Calculated properties

Formula  Space group  System  Theory  Remark  Result  observed
Au7Co  Fm-3m  -  HSE  not the ground state  magnetization M 0.26 μ_B/atom  -
rhombohedral ordered Sc0.5Al0.5N  #166  -  PBE0  -  calculated minimum direct band gap 4.627 eV  -
3R-S2Ta  #160  (0001) in-plane biaxial strain of +2%  HSE06+D3(BJ)  -  mean atomic volume 18.8 A^3/atom  unstrained S2Ta (Fmm2): volume = 35.06 Å³/atom (diffraction)
4H-SZn  -  -0.8% [0001] uniaxial strain  r²SCAN  -  E(ε) − E(0) 0.566 meV atom⁻¹; uniaxial stress (tension positive) -1.083 GPa  -
Heusler Pd2SnTi  -  -  HSE  -  density of states within about 0.2 eV of the Fermi energy 0.388 states/eV per atom; Fermi-surface average of vF 5.989 10⁵ m/s  -
Li2MoOF5  Cm  -  GGA-PBEsol  doubtful  CBM effective mass 6.02 m_e  -
tetragonal BeCd2S3  #119  -  revPBE0  -  calculated minimum direct band gap 3.495 eV  -
hcp Ir  -  biaxially strained by +3.6% in the (11-20) plane, cell otherwise fixed  MEAM (force field)  -  min. optical phonon freq. at Γ (imag. as negative) 127.0 1/cm  -